First-principles data

When unstrained Cu3SbS4 (I-42m) is measured, the volume is 19.49 Å³/atom (diffraction). With DFT-r2SCAN, we obtain for famatinite Cu3SbS4 in I-42m, #121 (-2% uniaxial strain along [100]) a volume per atom of 19.3 Å³ per atom.
Calculations on Ta4As5P3 in P1, #1 with DFT (LDA) yield a volume per atom of 16.5 Å³ per atom.
When unstrained TiSe2 (P-3m1) is measured, the volume is 21.60 Å³/atom (diffraction). With DFT (LDA), we obtain for 1T-TiSe2 (-1.2% uniaxial strain along [1-100]) a volume per atom of 19.7 Å³ per atom.
With HSE06+D3(BJ), we obtain for WMoS3Te in P3m1 a volume per atom of 18.1 Å³ per atom.
Calculations on Ta3C2P in P63/mmc, #194 with PET-MAD-S 1.6 (machine-learned potential) yield a volume per atom of 12.7 Å³ per atom.
With SCAN+rVV10, we obtain for Al2MnV in Imm2, #44 a volume per atom of 12.6 Å³ per atom.
Calculations on TaZrN in P4/nmm, #129 with PET-OMat-S (machine-learned potential) yield a volume per atom of 14.6 Å³ per atom.
With DFT (LDA), we obtain for Ga2CaS2Te2 in C2, #5 a volume per atom of 27.2 Å³ per atom.
With SCAN+rVV10, we obtain for PtTiSi in F-43m, #216 (at 8 GPa) a volume per atom of 15.8 Å³ per atom.
In experiments on SiSe2 (Ibam), the volume is 28.28 Å³/atom (diffraction). With DFT (LDA), we obtain for SiSe2 in P-3m1, #164 a volume per atom of 20.6 Å³ per atom.
Calculations on In2Al2P3As in Fmm2 with DFT-PBEsol yield a volume per atom of 23.3 Å³ per atom.
With TM, we obtain for Al3In4PAs6 in R3m, #160 a volume per atom of 25.2 Å³ per atom.